Simulation summary

tetragonal Y$_{4}$Pd$_{15}$Sb (space group P4/mmm) by r²SCAN → mean interband ε2 from 800 to 2500 nm 23
monoclinic LaRhCuSn$_{2}$ (space group P2$_{1}$/m), 119Sn Mössbauer spectrum by r²SCAN → mean isomer shift against CaSnO3 or SnO2 1.70 mm/s
orthorhombic PrNiGa (space group Pnma) by r²SCAN → bulk modulus 82 GPa
Gd2O2(CN2) (space group P63/mmc) by r²SCAN → hole mass (in the ab plane) 3.3 m_e, hole mass (along c) 2.5 m_e
orthorhombic MoCo$_{2}$B$_{4}$ (space group Immm) by r²SCAN → volume 8.1 Å³/atom; vs measured: volume 8.34 Å³/atom (diffraction)
U3Co2Si7 (space group Cmmm) by r²SCAN → electrons per atom (filled shells, U 6d) 3.1, band centre from the Fermi level (filled shells, U 6d) -3.74 eV, electrons per atom (filled shells, U 5f) 2.9, band centre from the Fermi level (filled shells, U 5f) -0.85 eV, electrons per atom (filled shells, Co 3d) 8.0, band centre from the Fermi level (filled shells, Co 3d) -2.41 eV
SrIr6SiAs3 (space group P-6m2) by r²SCAN → electrons per atom (filled shells, As 4p) 3.5, band centre from the Fermi level (filled shells, As 4p) -5.37 eV
monoclinic KLiPbO$_{2}$ (space group C2/m) by r2SCAN+SOC → valence spin splitting 0.00 meV, valence spin splitting coefficient α 0.00 eV Å, conduction spin splitting 0.00 meV, conduction spin splitting coefficient α 0.00 eV Å
orthorhombic MnIn$_{2}$F$_{5}$ (space group Pbcn) by HSE06 → calculated band gap 0.44 eV
hexagonal ScZnGa (space group P6$_{3}$/mmc) by r²SCAN → reflectance (450 nm) 41 %, reflectance (550 nm) 46 %, reflectance (633 nm) 48 %, reflectance (650 nm) 50 %
tetragonal ZrTiSnO$_{6}$ (space group P4$_{2}$nm) by r²SCAN → formation energy -2.92 eV/atom
TlTa(PO4)2 (space group P-3m1) by r²SCAN → field gradient Vzz (P) -5.72 ×10²¹ V/m², field gradient's asymmetry (P) 0.00
Mn8Ru (space group I4/mmm) by r²SCAN → permittivity at 633 nm (ε1) 5.2, permittivity at 633 nm (ε2) 27
tetragonal PdCuAu$_{2}$ (space group P4/mmm) by r²SCAN → colour CIELAB (L*) 80, colour CIELAB (a*) 2, colour CIELAB (b*) 6, colour CIELAB (C*) 6
tetragonal Mg$_{2}$NbPd$_{9}$ (space group P4/mmm) by r²SCAN → mean Bader charge (Mg) 1.61 e, mean Bader charge (Nb) 1.55 e, mean Bader charge (Pd) -0.53 e
tetragonal ScZr$_{4}$TiSi$_{4}$ (space group P4/m) by r²SCAN → site moments (Sc) 0.21 μB, site moments (Zr) 0.09 μB
tetragonal MgPd$_{4}$Sn$_{3}$ (space group I4/mmm) by r²SCAN → unscreened plasma energy of free electrons 6.11 eV, least unscreened plasma energy over polarisations 5.22 eV, lowest plasmon 11.71 eV, plasmonic quality −ε1/ε2 at 633 nm 0.81, sunlight absorbed by an opaque piece 32 %, daylight through a 10 nm film 35 %
Cu3SeS (space group Ama2) by r²SCAN → states at the Fermi level per eV per atom of its element (Cu 3d) 0.38, states at the Fermi level per eV per atom of its element (Se 4p) 0.89, states at the Fermi level per eV per atom of its element (S 3p) 0.34
orthorhombic Ti$_{3}$Ru$_{4}$Al (space group Pmmm) by r²SCAN → states at the Fermi level per eV per atom of its element (Ti 3d) 0.24, states at the Fermi level per eV per atom of its element (Ru 4d) 0.20, states at the Fermi level per eV per atom of its element (Al 3p) 0.23
CaMg11Ag (space group C2/m) by r²SCAN → colour CIELAB (L*) 93, colour CIELAB (a*) 0.00, colour CIELAB (b*) 0.00, colour CIELAB (C*) 0.00
monoclinic Rb$_{3}$La$_{2}$YTe$_{6}$ (space group C2/m) by r2SCAN+rVV10 → energy above hull 4 meV/atom, cohesive energy 4.24 eV/atom, density 4.90 g/cm³, formation energy with spin-orbit coupling -1.705 eV/atom
tetragonal TiNi$_{4}$P$_{2}$ (space group P4$_{2}$/mnm) by r²SCAN → colour CIELAB (L*) 75, colour CIELAB (a*) -1, colour CIELAB (b*) 2, colour CIELAB (C*) 2
orthorhombic YMg$_{5}$Ni$_{2}$ (space group Immm) by r²SCAN → electrons per atom (filled shells, Y 4d) 2.3, band centre from the Fermi level (filled shells, Y 4d) -1.71 eV, electrons per atom (filled shells, Ni 3d) 9.1, band centre from the Fermi level (filled shells, Ni 3d) -1.59 eV
triclinic C$_{12}$H$_{26}$S$_{2}$ (space group P$\bar{1}$) by r2SCAN+rVV10 → shear modulus 7.7 GPa, Young's modulus 19.5 GPa, Poisson ratio 0.27, density 1.23 g/cm³, hydrostatic bulk modulus 11.4 GPa, universal anisotropy index 5.2
orthorhombic Pd$_{3}$PtB (space group Immm) by r²SCAN → states at the Fermi level 0.31 per eV per atom
orthorhombic LaZnAl (space group Pnma) by r²SCAN → formation energy -0.48 eV/atom
monoclinic NiTeSe$_{2}$ (space group P2$_{1}$) by r2SCAN+rVV10 shifted to the HSE06 gap → calculated onset above band gap 0.40 eV, onset of direct absorption at 10 per μm 1.97 eV, direct absorption at 589 nm 19 per μm, efficiency of an ideal solar cell 0.5 μm thick by direct absorption 21.6 %
hexagonal Mg$_{4}$RhIrSi$_{2}$ (space group P$\bar{6}$m2) by r²SCAN → colour CIELAB (L*) 77, colour CIELAB (a*) -2, colour CIELAB (b*) -3, colour CIELAB (C*) 4
monoclinic ordered Zr$_{2}$CoAs$_{0.5}$P$_{0.5}$ (space group Pm) by r²SCAN → states at the Fermi level per eV per atom of its element (Zr 4d) 0.72, states at the Fermi level per eV per atom of its element (Co 3d) 0.71, states at the Fermi level per eV per atom of its element (As 4s) 0.012, states at the Fermi level per eV per atom of its element (As 4p) 0.16, states at the Fermi level per eV per atom of its element (P 3p) 0.14
tetragonal CaMg$_{30}$ZnO$_{32}$ (space group P4/mmm) by r²SCAN → mean electron effective mass 0.37 m_e
hexagonal TbRu3B2 (space group No. 191) by r²SCAN → shear modulus 112 GPa, Young's modulus 289 GPa, Poisson ratio 0.30, density 10.2 g/cm³, hydrostatic bulk modulus 237 GPa, universal anisotropy index 0.10
orthorhombic diphosphorus trisulfide (space group Pmn2$_{1}$) by r2SCAN+rVV10 → shear modulus 8.3 GPa, Young's modulus 21.7 GPa, Poisson ratio 0.30, density 2.12 g/cm³, hydrostatic bulk modulus 13.7 GPa, universal anisotropy index 24